Calculated properties

1. hexagonal HfMn6GaGe5 (space group P-6m2): r²SCAN mean atomic volume 14.1 A^3/atom
2. Ni2Ge (space group P63/mmc): r²SCAN net magnetic moment μ 0.00 μB/atom
3. C40 CrSi2: r2SCAN+rVV10 mean atomic volume 11.5 A^3/atom [measured: volume = 12.02 Å³/atom (diffraction)]
4. monoclinic Sc3CuGe3 (space group C2/m), (001) face: r2SCAN+rVV10 work function 4.54 eV
5. LaHBr2 (space group P63/mmc): rev-vdW-DF2 mean atomic volume 25.2 A^3/atom
6. orthorhombic Li4Tb3Sn4 (space group Immm), (011) face: r²SCAN adsorption energy of the undissociated NH3 molecule with the r²SCAN meta-GGA -1.10 eV
7. Ti5NbMn4 (space group P4/mmm), (100) surface, no spin: r²SCAN E_surf 2.63 J/m2
8. Sr2PdO3 (space group Immm): HSE calculated direct band gap 2.31 eV
9. tetragonal ordered InSb0.5P0.5 (space group I-42d): r2SCAN+rVV10 mean atomic volume 29.7 A^3/atom
10. orthorhombic ordered TaTe0.5S1.5 (space group Imm2): r²SCAN mean atomic volume 23.0 A^3/atom
11. Ba3PtGa2 (space group C2/c): r²SCAN net magnetic moment μ 0.00 μB/atom
12. orthorhombic ordered TiGa1.5Al0.5 (space group Cmmm): r²SCAN incompressibility 117 GPa